wurtzite GaAs [P63mc], (10-10) surface, 10.5 Å film
functional: PBE
calculated minimum direct band gap: 0.879 eV
experiment: bulk GaAs (cubic, F-43m): band gap = 1.42 eV (direct)

(100) Zr₂O₂STe surface [No. 4], thickness t = 11.6 Å
functional: LDA
calculated minimum direct band gap: 1.190 eV

ScAl2N3 [P-3m1], (0001) surface, 12.7 Å film
functional: PBE
calculated minimum direct band gap: 2.917 eV

(112̄0) ordered HgSe₀.₅Te₀.₅ surface [No. 160], thickness t = 6.7 Å
functional: HSEsol
calculated minimum direct band gap: 1.327 eV

CdCl2 [R-3m]
functional: HSE06
calculated minimum direct band gap: 4.860 eV
experiment: band gap = 6.4 eV (single crystal, near-normal-incidence reflectance)

ordered Ge₀.₅Si₀.₅O₂ [No. 14]
functional: PBE
calculated minimum direct band gap: 2.648 eV

magnesium cadmium zinc sulfide Mg₂CdZnS₄ [No. 166]
functional: PBEsol
calculated minimum direct band gap: 1.451 eV

silver oxide Ag₂O, (111)-cut slab, approximately 8 Å thick
functional: HSE06@PBE
calculated minimum direct band gap: 1.553 eV